DFT results

[HISS] Sr8RuPt3 (Pm-3m) (remark: without LO-TO splitting): highest phonon wavenumber at q = 0 (without LO–TO splitting) = 149 cm⁻¹
[DFT (LDA)] YIn2AlN4 (I-4): lowest ω_opt(Γ) (< 0 if imaginary) = 135.1 cm⁻¹
[DFT-r2SCAN] NbMoSi4 (P4/mmm): out-of-plane (c-axis) ρλ product = 55.81 10⁻¹⁶ Ω m²
[DFT-r2SCAN] CaCoS2O8 (C2/m) (remark: without LO-TO splitting): highest phonon wavenumber at q = 0 (without LO–TO splitting) = 1230 cm⁻¹
[r2SCAN+rVV10] orthorhombic germanium monosulfide (Pnma), uniaxial [001] strain of +1.6%: unit cell dimension a = 10.57 Å, unit cell dimension b = 3.586 Å, unit-cell parameter c = 4.491 Å, crystal density = 4.084 g/cm3, mean NN distance = 2.419 Å, smallest first-neighbour distance of sulfur = 2.419 Å [measured: GeS (Pnma): a = 10.44, b = 3.65, c = 4.3 Å (diffraction, on the paper's own axes); unstrained GeS (orthorhombic, Pnma): density 4.24 g/cm³ (single crystal, calculated from X-ray cell)]
[DFT-PBEsol] LiSc2NbO6 (R3), (0001) plane strained biaxially by +3%: computed minimum direct band gap = 3.705 eV
[r2SCAN-L] platinum monoboride (I41/amd), in the NiB lattice: computed band gap Eg = 0.00 eV
[PBEsol+D3(BJ)] Na2AgCl3 (Immm): harmonic mean of the directional hole effective masses = 1.346 m_e, polycrystalline shear modulus in the Voigt-Reuss-Hill approximation = 14.64 GPa, Hill-averaged Young's modulus = 39.04 GPa, Voigt-Reuss-Hill Poisson ratio ν_VRH = 0.334, longitudinal acoustic velocity (polycrystalline average) = 4.056 km s⁻¹